WVZrSi<sub>6</sub> in Fmm2 by PBEsol (remark: without LO-TO splitting) -> maximum zone-center phonon frequency (no LO-TO splitting) 401 cm^-1
Th<sub>3</sub>P<sub>4</sub> in R-3m by PBEsol (remark: without LO-TO splitting) -> maximum zone-center phonon frequency (no LO-TO splitting) 297 cm^-1
ordered Ba<sub>0.5</sub>Ca<sub>0.5</sub>ZnSi in P-3m1 by HSEsol (remark: without LO-TO splitting) -> maximum zone-center phonon frequency (no LO-TO splitting) 304 cm^-1
ordered Cs<sub>0.25</sub>K<sub>0.25</sub>Rb<sub>0.5</sub>MgBi in I4mm, cell parameters taken from CsKRb<sub>2</sub>Mg<sub>4</sub>Sb<sub>4</sub> by r2SCAN (remark: without LO-TO splitting) -> maximum zone-center phonon frequency (no LO-TO splitting) 260 cm^-1
SnPb<sub>3</sub>Se<sub>4</sub> in P4/mmm by r2SCAN (remark: without LO-TO splitting) -> maximum zone-center phonon frequency (no LO-TO splitting) 142 cm^-1
RuW<sub>2</sub>Ta<sub>3</sub> in P4/mmm by SevenNet-l3i5 (machine-learned potential) (remark: without LO-TO splitting) -> maximum zone-center phonon frequency (no LO-TO splitting) 151 cm^-1
Si<sub>2</sub>Ge<sub>3</sub>C in Imm2, [010], [100] shear strain component = +2.25% by MACE-MPA-0 (machine-learned potential) (remark: without LO-TO splitting) -> maximum zone-center phonon frequency (no LO-TO splitting) 485 cm^-1
HfSiO<sub>4</sub> in P6<sub>3</sub>mc by MACE-MPA-0 (machine-learned potential) (remark: without LO-TO splitting) -> maximum zone-center phonon frequency (no LO-TO splitting) 1016 cm^-1 [experiment: HfSiO4 (I41/amd): highest zone-centre phonon = 1018 cm⁻¹ (Raman spectroscopy)]
TiCsO<sub>6</sub>Cl in P312, -2.4% (0001) biaxial strain by r2SCAN (remark: without LO-TO splitting) -> maximum zone-center phonon frequency (no LO-TO splitting) 801 cm^-1
ScHfAl4 in F-43m by PBEsol (remark: without LO-TO splitting) -> maximum zone-center phonon frequency (no LO-TO splitting) 493 cm^-1
Y<sub>2</sub>Si<sub>2</sub>S<sub>7</sub> in C2/m by r2SCAN (remark: without LO-TO splitting) -> maximum zone-center phonon frequency (no LO-TO splitting) 534 cm^-1
ordered PbCdS<sub>1.5</sub>Te<sub>0.5</sub> in Cm, uniaxial strain ε = +1.6% along [010] by r2SCAN (remark: doubtful: this method may have relaxed the cell to another structure than the given one; without LO-TO splitting) -> maximum zone-center phonon frequency (no LO-TO splitting) 231 cm^-1
MoNb<sub>4</sub> in I4/m by r2SCAN (remark: without LO-TO splitting) -> maximum zone-center phonon frequency (no LO-TO splitting) 220 cm^-1
Cs<sub>4</sub>Br<sub>2</sub>IClF<sub>4</sub> in Amm2 by r2SCAN (remark: without LO-TO splitting) -> maximum zone-center phonon frequency (no LO-TO splitting) 338 cm^-1
WZr<sub>5</sub> in C2/m, cell parameters taken from Ta<sub>5</sub>W by r2SCAN (remark: without LO-TO splitting) -> maximum zone-center phonon frequency (no LO-TO splitting) 232 cm^-1
Pb4GeS3Se2 in I4mm, on the lattice of Pb4SnS3Se2 by PET-OMAD-S (machine-learned potential) (remark: without LO-TO splitting) -> maximum zone-center phonon frequency (no LO-TO splitting) 229 cm^-1
ordered Zr<sub>0.75</sub>Ti<sub>0.25</sub>O<sub>2</sub> in P-43m, +1.6% (001) biaxial strain by PBEsol (remark: without LO-TO splitting) -> maximum zone-center phonon frequency (no LO-TO splitting) 715 cm^-1
Ge<sub>3</sub>SeTe<sub>2</sub> in Immm by PET-OMAD-S (machine-learned potential) (remark: without LO-TO splitting) -> maximum zone-center phonon frequency (no LO-TO splitting) 147 cm^-1
TiNbMoCu in F-43m, -1% biaxial strain in the (001) plane by PET-MAD-S 1.6 (machine-learned potential) (remark: without LO-TO splitting) -> maximum zone-center phonon frequency (no LO-TO splitting) 239 cm^-1
AlInBAs₃ in Pmn2₁, no. 31 by PET-OMAD-S (machine-learned potential) (remark: without LO-TO splitting) -> maximum zone-center phonon frequency (no LO-TO splitting) 586 cm^-1
ordered GaSb<sub>0.2</sub>As<sub>0.8</sub> in I-4 by HSE06 (remark: without LO-TO splitting) -> maximum zone-center phonon frequency (no LO-TO splitting) 263 cm^-1
CaMgGe in P63/mmc by HSE06 (remark: without LO-TO splitting) -> maximum zone-center phonon frequency (no LO-TO splitting) 306 cm^-1
Mg2STe in P3m1 by PBEsol (remark: without LO-TO splitting) -> maximum zone-center phonon frequency (no LO-TO splitting) 344 cm^-1
Sr2AgMg in Amm2 by HSE06 (remark: without LO-TO splitting) -> maximum zone-center phonon frequency (no LO-TO splitting) 191 cm^-1